First-principles data

V2WS4Se2 in P3m1
functional: r²SCAN+D3(BJ)
N(E) within ~0.2 eV of EF: 0.218 states/eV per atom
DOS spin polarization near EF: -48.66 %
maximum atom-resolved spin moment: 1.032 μB

Sn2Hg2Se3Te in Amm2
functional: r²SCAN+rVV10
theoretical density: 7.729 g/cm3
average nearest-neighbor distance ⟨dNN⟩: 2.800 Å
unit-cell edge length a: 8.300 Å
lattice parameter b: 4.006 Å
lattice parameter c: 12.96 Å
⟨d⟩ from the Hg site to its 5 NNs: 2.975 Å

Mg6Si2NF in Fm-3m
functional: PET-MAD-S 1.6 (machine-learned potential)
lowest q = 0 optical phonon frequency ν_opt (minus sign if imaginary): -92.97 cm-1

IrNbCa2O6 in Fm-3m
functional: DD-r²SCANH
theoretical energy band gap: 2.83 eV

MgNbOsAl in F-43m
functional: PBEsol
remark: doubtful: the gap is so narrow that the bands may be inverted
average electron effective mass: 0.29 m₀

CaSiS3 in Pm-3m
functional: MACE-MPA-0 (machine-learned potential)
Voigt–Reuss–Hill shear modulus: 32.03 GPa
isotropic Young's modulus in the Voigt–Reuss–Hill (VRH) scheme: 83.22 GPa
elastic constant C11: 121.2 GPa
elastic constant C12: 42.90 GPa
elastic constant C44: 28.01 GPa
polycrystalline Poisson's ratio ν (Hill average): 0.299

Sn6Ru5Co in C2/m
functional: r²SCAN
remark: doubtful
atomic volume: 19.4 Å^3/atom

monoclinic AgCNS, (100) biaxial strain, ε∥ = -1.5%, ε⊥ = 0
functional: PBEsol
strain energy: 1.634 meV per atom
average in-plane stress (tensile positive): -0.862 GPa

Ti2Si2O7 in C2/m, +1.5% [010] uniaxial strain
functional: MACE-MPA-0 (machine-learned potential)
strain energy: 0.805 meV per atom
axial stress under uniaxial loading (tensile positive): 1.583 GPa

In7N3Sb2As2 in P1
functional: r²SCAN
reflectance at 589 nm: 36.58 %
refractive index at a wavelength of 589 nm: 3.413
k at 589 nm: 1.432
refractive index at a wavelength of 193 nm: 1.499
k at 193 nm: 2.106

GaInSSe in R3m, +1.6% (0001) biaxial strain
functional: LDA
atomic volume: 24.6 Å^3/atom

BiZn2I in P4/mmm
functional: TM
theoretical energy band gap: 0.00 eV

Ta6W5Mo in Immm
functional: PBEsol
remark: without LO-TO splitting
ω_max(Γ): 223 cm-1

CmO2 in Fm-3m, -0.5% (111) biaxial strain
functional: PBEsol
maximum atom-resolved spin moment: 6.038 μB
strain energy: 0.487 meV per atom
average in-plane stress (tensile positive): -1.062 GPa

Nb15V in Cmmm, +6.75% shear strain between [001] and [100]
functional: r²SCAN
average nearest-neighbor distance ⟨dNN⟩: 2.743 Å
minimum first-shell distance around V: 2.703 Å
longest V bond length in the first coordination shell: 2.885 Å

NiPt2CuMo4 in Amm2
functional: r²SCAN
atomic volume: 14.3 Å^3/atom

Zr2Hf2N3 in R3m, -1.6% [0001] uniaxial strain
functional: r²SCAN
N(E) within ~0.2 eV of EF: 0.627 states/eV per atom
strain energy: 3.641 meV per atom
axial stress under uniaxial loading (tensile positive): -5.405 GPa

Co5V4Nb in P4/mmm, with the lattice vectors of NbV4Rh5
functional: PBEsol
N(E) within ~0.2 eV of EF: 1.385 states/eV per atom

Sb3Se4 in P63/m
functional: PBEsol
atomic volume: 26.8 Å^3/atom

MoKBr6 in R-3m
functional: MACE-MPA-0 (machine-learned potential)
remark: doubtful: it relaxed to a cell whose proportions differ from the given one's by over 8%; without LO-TO splitting
ω_max(Γ): 216 cm-1

Ga2NiMgCa in P4/mmm, under 1.5 GPa pressure
functional: r²SCAN
volume change: -2.142 %

Ga4S4SeTe in C2/m, under 3 GPa pressure
functional: rev-vdW-DF2
N(E) within ~0.2 eV of EF: 0.411 states/eV per atom

AgAl3 in P63/mmc
functional: HSE06
remark: doubtful: it includes the strain energy of another functional's geometry
enthalpy of formation: 0.21 eV/atom

sodium aluminum double tungstate in P-3m1
functional: DD-r²SCANH
theoretical Eg (direct): 8.016 eV
median optical transition energy: 12.10 eV

uranium diantimonide in P4/nmm
functional: MACE-MPA-0 (machine-learned potential)
remark: not the ground state
incompressibility: 76 GPa
observed: bulk modulus 68.7 GPa (tetragonal anti-Cu2Sb type, 300 K, powder X-ray diffraction in diamond anvil cell)

PtCo3Fe in P21/m, -0.75% (001) biaxial strain
functional: PBEsol
atomic volume: 11.6 Å^3/atom

Hf4Mo in R-3m
functional: HSE06
atomic volume: 20.8 Å^3/atom

Mn5B2Ga in I4/mcm, with the lattice vectors of Mn5B2Si
functional: r²SCAN
N(E) within ~0.4 eV of EF: 0.490 states/eV per atom
DOS spin polarization near EF: 25.20 %
maximum atom-resolved spin moment: 2.308 μB

Pb3Mn3Se5Te in P3m1
functional: SevenNet-l3i5 (machine-learned potential)
elastic constant C44: 26.41 GPa
polycrystalline Poisson's ratio ν (Hill average): 0.325
polycrystalline longitudinal sound velocity: 3.334 km/s
transverse elastic wave velocity in the polycrystal: 1.698 km/s
Debye temperature ΘD from the average sound velocity: 191.5 K

MgCdZn4Te6 in Cm
functional: HSE06
enthalpy of formation: -0.67 eV/atom

AlGa4As5 in I-4, +1.5% (001) biaxial strain
functional: LDA
remark: without LO-TO splitting
ω_max(Γ): 346 cm-1

BiInCs2I6 in R3
functional: PET-MAD-S 1.6 (machine-learned potential)
remark: doubtful
enthalpy of formation: -1.22 eV/atom